First-principles data

crystal, space group, functional, result, measured
AgSeTl, P2_1/m, optB86b-vdW, formation energy -0.18 eV/atom, "AgSeTl (Pnma): formation enthalpy = -74.3 kJ/mol (298 K, EMF)"
FeNaO8Se2, C2/m, PBE, magnetic moment per atom 0.00 μB/atom, -
B6LaY2, P6/mmm, r²SCAN, ρ 5.53 g/cc; energy relative to competing phases 100 meV/atom; cohesive energy Ec 5.99 eV/atom; N(EF) 0.41 per eV per atom, -
CuFeS2, I-42d, r²SCANh, calculated band gap 1.32 eV, band gap = 0.53 eV
CsCl-type IK, -, PBE, calculated band gap 3.25 eV, "IK (rocksalt, Fm-3m): band gap = 6.0 eV"
Cu2SiSe3, Cc, HSEsol, magnetic moment per atom 0.00 μB/atom, -
CsHfTe3, P63/mmc, r²SCAN, magnetic moment per atom 0.00 μB/atom, -
Be3N3Sb, P-3, r²SCAN+rVV10, ρ 3.96 g/cc; energy relative to competing phases 265 meV/atom; cohesive energy Ec 4.76 eV/atom, -
AsHO3, P1, r²SCAN+rVV10, formation energy -1.19 eV/atom, -
Na2CrO3, Cmc21, r²SCAN, ρ 2.97 g/cc; energy relative to competing phases 41 meV/atom; cohesive energy Ec 4.40 eV/atom, -
BIr3Ta, Pm-3m, r²SCAN, site magnetic moment (max.) 0.37 Bohr magnetons; magnetic polarization J 0.00 T; absolute DOS spin polarization at EF 0.0 %; energy gain of the FM state over the most stable alternative spin configuration -4 meV per magnetic atom, -
BaLa2CoO5, I4/mcm, PBE, ρ 6.58 g/cc; energy relative to competing phases 64 meV/atom; cohesive energy Ec 6.07 eV/atom, -
TaTe2Br6, C2/m, r²SCAN, atomic volume 39.9 Å3/atom, TaTe2Br6 (P-1): volume = 32.77 Å³/atom (diffraction)
NNaSn, P6_3mc, HSE06, "calculated smallest direct band-gap energy Eg,dir 2.24 eV", -
CuFe2KO4, P2_1, r²SCAN, atomic volume 15.5 Å3/atom, -
La2Hf2N7, C2/m, r²SCAN, atomic volume 15.7 Å3/atom, -
CoF6K2, Fm-3m, r²SCAN+U, magnetic moment per atom 0.56 μB/atom, -
MgNiN, P4/mmm, r²SCAN, compression modulus 139 GPa, -
Ir3O7, Immm, r²SCAN, atomic volume 11.9 Å3/atom, -
PbBiFeS4, P-1, r²SCAN, site magnetic moment (max.) 3.34 Bohr magnetons; magnetic polarization J 0.00 T; energy gain of the FM state over the most stable alternative spin configuration -607 meV per magnetic atom, -
AlLiO8S2, C2/m, G0W0 from r²SCAN, "calculated direct–fundamental quasiparticle gap difference (G₀W₀, electron–hole interaction neglected) 0.25 eV", -
CuF2·2H2O, C2/m, constrained RPA (on PBEsol's bands without spin), Hubbard parameter U of the frontier d bands in the constrained random-phase approximation 4.9 eV; frontier d-band interaction-to-bandwidth ratio U/W (cRPA) 5.63; ratio of the intersite electron-transfer energy cost to the hopping-induced orbital broadening 5.91, -
delafossite AgLuO2, -, HSE06, "calculated smallest direct band-gap energy Eg,dir 4.37 eV; ρ 8.26 g/cc", -
SrCaBr4, R-3m, HSE06, "calculated smallest direct band-gap energy Eg,dir 5.62 eV", -
Cs2I6Th, P-3m1, PBE, magnetic moment per atom 0.00 μB/atom, -
EuCu5, P6/mmm, r²SCAN, shear elastic modulus 41 GPa; Young's modulus 109 GPa, -
Fe6Ge6Mg, P6/mmm, PBE, site magnetic moment (max.) 1.62 Bohr magnetons; magnetic polarization J 0.00 T; absolute DOS spin polarization at EF 0.0 %; energy gain of the FM state over the most stable alternative spin configuration -26 meV per magnetic atom, "ordered moment = 1.59 μB (for Fe, powder neutron diffraction)"
Be12V, I4/mmm, r²SCAN+rVV10, site magnetic moment (max.) 0.80 Bohr magnetons; magnetic polarization J 0.00 T; absolute DOS spin polarization at EF 0.0 %; energy gain of the FM state over the most stable alternative spin configuration -17 meV per magnetic atom, -
BaCuO4Te, Cc, r²SCAN+rVV10, magnetic moment per atom 0.00 μB/atom, -
Mg2S5Y2, Cmcm, r²SCAN+rVV10, magnetic moment per atom 0.00 μB/atom, -
Cs2CoO2, C2/c, "a learned potential, on a structure that the potential relaxed and DFT didn't", "V_MLIP (MLIP-relaxed geometry, not DFT-relaxed) 23.70 Å3/atom; energy of formation ΔEf from a machine-learned interatomic potential at the geometry optimized with that potential rather than DFT -1.307 eV/atom; ML-potential decomposition energy (negative if stable, structure relaxed by the potential and not by DFT) 64 meV/atom", -
BaGe2Zn2, I4/mmm, r²SCAN, formation energy -0.45 eV/atom, -